First-principles data

At the PBEsol level, anatase TiO2 shows an energy relative to the P6422 structure of -126.1 meV/atom.
At the LDA level, a sheet of AlSe shows an ionization energy of 6.1 eV.
According to r2SCAN, Ti3Fe5 [Im-3m] (remark: doubtful) has a computed band gap of 0.0 eV.
According to PBE, HfMoSi4 [F222] has a density of states within about 0.2 eV of the Fermi level of 0.311 states/eV per atom.
At the GW (G₀W₀@PBE) level, ScCu2GaO4 [P-3m1] (under an applied pressure of 3 GPa) shows a computed band gap of 2.3 eV.
According to rev-vdW-DF2, GaBS2 [P-6m2] has a volume of 17 Å³ per atom.
At the r2SCAN level, K6Mn2O5 [P4_2/mnm] shows a largest spin moment on one atom of 4.210 μB.
At the PBEsol level, cubic Ag2O [Pn-3m] (-1.6% biaxial strain in the (001) plane) shows a volume of 17 Å³ per atom. Experimentally, unstrained Ag2O (Pn-3m) has a volume of 17.50 Å³/atom (diffraction).